MgMoN2 (P63/mmc) was studied in HSE06, where its computed VBM–CBM gap equals 1.2 eV. In experiments on SrAg2SiS4 (tetragonal Ag2BaGeS4 type, I-42m), the band gap is 2.08 eV (powder, diffuse reflectance). SrAg2SiS4 (I222) was studied in HSE06, where its computed VBM–CBM gap equals 1.7 eV. Experimentally, Sr4Ta2O9 (cubic) has a band gap of 4.81 eV (powder). Within G0W0 with spin-orbit coupling, Sr4Ta2O9 (P-3c1) is found to have a computed VBM–CBM gap of 6.3 eV. Within r2SCAN, Pr$_2$PbO$_2$ (I4/mmm, #139) (remark: 4f levels left out) is found to have a computed VBM–CBM gap of 0.0 eV. Al$_2$SiSe (I-42d, #122) was studied in HSE06, where its computed VBM–CBM gap equals 1.8 eV. Within r2SCAN, Ge$_3$Sb$_4$O$_{12}$ (I-43d, #220) is found to have a computed VBM–CBM gap of 4.0 eV. LiAgGa2Te4 (I-4) was studied in DD-RSH-CAM with spin-orbit coupling, where its computed VBM–CBM gap equals 2.0 eV. Within r²SCAN+rVV10, NdPdCl (P-3m1) (remark: 4f levels left out) is found to have a computed VBM–CBM gap of 0.9 eV.